Computed values

We ran r2SCAN on substitutional C (site 4 of 4) in Si (No. 2) (1/32 substitution) and found that its theoretical widest gap near the Fermi level is 0.497 eV and its theoretical gap between filled and empty levels is 0.497 eV. In the lab, undoped Si (adamantine, Fd-3m) shows a band gap of 1.12 eV (300 K).

We ran HSE06 on a neutral Zr vacancy (site 3 of 3) in Hf3Zr3N4O6 (Cm) (32-atom cell) and found that its theoretical widest gap near the Fermi level is 1.668 eV, its theoretical gap between filled and empty levels is 1.142 eV, its net spin moment of the cell is 4 μB and its largest spin moment on one atom is 1.163 μB.

When chalcopyrite CuAlS2 is calculated with AM05+U, the theoretical widest gap near the Fermi level is 2.444 eV and the theoretical gap between filled and empty levels is 2.444 eV. Experiment gives CuAlS2 (I-42d) a band gap of 3.5 eV (chalcopyrite).

We ran HSE06 on a neutral P-site vacancy in aluminum phosphide (AlP) (No. 44) (-1% biaxial strain in the (110) plane, 32-atom supercell) and found that its theoretical widest gap near the Fermi level is 1.344 eV, its theoretical gap between filled and empty levels is 0.205 eV, its net spin moment of the cell is 0.998 μB and its largest spin moment on one atom is 0.088 μB. When undoped AlP (F-43m) is measured, the band gap is 2.42 eV (298 K).

When a Ge substitutional on In (site 2 of 2) in indium gallium nitride (InGa2N3) (No. 156) (1/6 substitution) is calculated with LDA, the theoretical widest gap near the Fermi level is 0.286 eV and the theoretical gap between filled and empty levels is 0.000 eV.

We ran LDA on a Ta substitutional on W in tungsten molybdenum oxide (WMoO6) (No. 99) (1/4 substitution) and found that its theoretical widest gap near the Fermi level is 0.423 eV and its theoretical gap between filled and empty levels is 0.000 eV.

When the neutral Li interstitial in wurtzite BN (+1.5% biaxial strain in the (0001) plane, 48-atom supercell) is calculated with GFN1-xTB (tight binding), the theoretical widest gap near the Fermi level is 5.447 eV and the theoretical gap between filled and empty levels is 0.000 eV. In experiments on undoped BN (hexagonal, P63/mmc), the band gap is 5.97 eV (bulk).

When cadmium telluride (CdTe) is calculated with PBE0, the theoretical widest gap near the Fermi level is 2.366 eV and the theoretical gap between filled and empty levels is 2.366 eV. Experimentally, CdTe (F-43m) has a band gap of 1.56 eV (bulk).

We ran GFN1-xTB (tight binding) on a N substitutional on C (site 1 of 2) in SiC (No. 36) ((11-20)-oriented, in-plane biaxial strain of +2%, 1 of 16 sites doped) and found that its theoretical widest gap near the Fermi level is 2.288 eV and its theoretical gap between filled and empty levels is 0.000 eV. Experiment gives undoped SiC (6H, P63mc) a band gap of 3.0 eV (298 K).

We ran rVV10 on a neutral S vacancy (next to 3 W) in WMoS2Se2 (P3m1) (under -1.5% of biaxial strain in the (0001) plane, 24-atom cell) and found that its theoretical widest gap near the Fermi level is 0.663 eV and its theoretical gap between filled and empty levels is 0.663 eV. In experiments on WMoS2Se2 (alloy, P63/mmc), the optical gap is 1.74 eV (nanostructure, UV-Vis absorbance).

When a neutral N self-interstitial in aluminum indium nitride (Al3InN4) (No. 215) (32 atoms per supercell) is calculated with HSE06@PBE (remark: doubtful), the theoretical widest gap near the Fermi level is 2.074 eV.

When cubic SrTiO3 (Pm-3m) is calculated with LDA, the theoretical widest gap near the Fermi level is 1.703 eV and the theoretical gap between filled and empty levels is 1.703 eV. In experiments on SrTiO3 (Pm-3m), the band gap is 3.1 eV (cubic perovskite).

When a Sn substitutional on Al in lanthanum yttrium aluminum oxide (LaYAl2O6) (No. 155) (1/8 substitution) is calculated with PBEsol0, the theoretical widest gap near the Fermi level is 3.645 eV, the theoretical gap between filled and empty levels is 2.005 eV, the net spin moment of the cell is 1 μB and the largest spin moment on one atom is 0.146 μB.

When a neutral Cl vacancy in CsCl (Cmmm) (under -3% of biaxial strain in the (110) plane, 32-atom cell) is calculated with HSE06@PBE, the theoretical widest gap near the Fermi level is 4.937 eV, the theoretical gap between filled and empty levels is 0.880 eV, the net spin moment of the cell is 1 μB and the largest spin moment on one atom is 0.007 μB. As measured, undoped CsCl (CsCl type, Pm-3m) has a band gap of 8.3 eV (mostly low-temperature values).

When a neutral Ga-site vacancy in CuAu-ordered GaAlN2 (32 atoms per supercell) is calculated with HSE06@PBE, the theoretical widest gap near the Fermi level is 2.112 eV, the theoretical gap between filled and empty levels is 1.039 eV, the net spin moment of the cell is 3 μB and the largest spin moment on one atom is 0.224 μB.

We ran HSE06 on Na4HgP2 (R-3m) and found that its theoretical widest gap near the Fermi level is 1.628 eV and its theoretical gap between filled and empty levels is 1.628 eV.

We ran r2SCAN on a neutral S-site vacancy (site 1 of 2) in potassium rubidium sulfide (K5RbS6) (No. 38) (36 atoms per supercell) and found that its theoretical widest gap near the Fermi level is 1.818 eV and its theoretical gap between filled and empty levels is 1.818 eV.

When Si substituting for P (site 1 of 2) in CaFeP2O7 (P-1) (1 in 8) is calculated with PBEsol, the theoretical widest gap near the Fermi level is 0.588 eV and the theoretical gap between filled and empty levels is 0.000 eV.

When Ti substituting for Ta in AlTaO4 (Cmmm) (1 in 4) is calculated with PBEsol, the theoretical widest gap near the Fermi level is 1.804 eV and the theoretical gap between filled and empty levels is 0.000 eV.

We ran PBEsol on rocksalt SrSe (No. 225) and found that its theoretical widest gap near the Fermi level is 2.100 eV and its theoretical gap between filled and empty levels is 2.100 eV. In experiments on it, the optical gap is 3.73 eV (NaCl type, 300 K, absorption edge).

When ZrSiC2 (No. 160) ((0001) biaxial strain ε∥ = +3.6%, ordered-cell indexing) is calculated with PBE, the theoretical widest gap near the Fermi level is 1.213 eV and the theoretical gap between filled and empty levels is 1.213 eV.

We ran r²SCAN+D3(BJ) on an As substitutional on Te (site 2 of 3) in Bi2Sb2Se3Te3 (No. 160) (1/12 substitution) and found that its theoretical widest gap near the Fermi level is 0.216 eV and its theoretical gap between filled and empty levels is 0.000 eV.

We ran PBE+D3 on magnesium zinc oxide (MgZnO2) (No. 38) (-0.5% biaxial strain in the (10-10) plane) and found that its theoretical widest gap near the Fermi level is 1.305 eV and its theoretical gap between filled and empty levels is 1.305 eV. Experimentally, MgZnO2 (alloy, P63mc) has a band gap of 4.5 eV (film).

We ran B3LYP on a neutral O-site vacancy (next to 1 Ge and 2 Si) in GeSiO4 (No. 113) (24 atoms per supercell) and found that its theoretical widest gap near the Fermi level is 3.991 eV and its theoretical gap between filled and empty levels is 3.991 eV.

We ran LDA on Te substituting for I in KI (Immm) (under -2.25% of biaxial strain in the (110) plane, 1 in 16) and found that its theoretical widest gap near the Fermi level is 2.936 eV and its theoretical gap between filled and empty levels is 0.000 eV. Experiment gives undoped KI (Fm-3m) a band gap of 6.17 eV.

We ran r²SCAN0+D4 on a Cu substitutional on Zn in zinc fluoride (ZnF2) (No. 60) (x_Cu = 12.5%) (remark: doubtful) and found that its theoretical widest gap near the Fermi level is 6.058 eV. When undoped ZnF2 (P42/mnm) is measured, the band gap is 7.0 eV.

We ran PBE on Ge2Si3C5 (No. 156) and found that its theoretical widest gap near the Fermi level is 1.833 eV and its theoretical gap between filled and empty levels is 1.833 eV.

We ran HSE06@PBE on chalcopyrite CdGeAs2 (I-42d) (remark: doubtful: a single step from semilocal orbitals may not be sound here) and found that its theoretical widest gap near the Fermi level is 0.204 eV and its theoretical gap between filled and empty levels is 0.204 eV. In experiments on it, the band gap is 0.53 eV.

We ran r²SCAN+D3(BJ) on α-Sb2Te3 and found that its theoretical widest gap near the Fermi level is 0.283 eV and its theoretical gap between filled and empty levels is 0.283 eV. In the lab, it shows a band gap of 0.28 eV.

We ran r2SCAN on Se substituting for Te in NiAs-type MgTe (P63/mmc) (1 in 24) and found that its theoretical widest gap near the Fermi level is 1.455 eV and its theoretical gap between filled and empty levels is 1.455 eV. In experiments on undoped MgTe (phase not stated), the band gap is 3.6 eV.

We ran HSEsol on a neutral As-site vacancy (site 1 of 5) in Al8P3As5 (No. 8) (32 atoms per supercell) and found that its theoretical widest gap near the Fermi level is 0.598 eV and its theoretical gap between filled and empty levels is 0.000 eV.

We ran PBEsol on hafnium titanium oxide (HfTiO4) (No. 113) and found that its theoretical widest gap near the Fermi level is 2.357 eV and its theoretical gap between filled and empty levels is 2.357 eV. As measured, HfTiO4 (orthorhombic, Pbcn) has an optical gap of 3.42 eV (film, as deposited, indirect allowed transition, XPS Hf:Ti 0.48:0.52, optical absorption).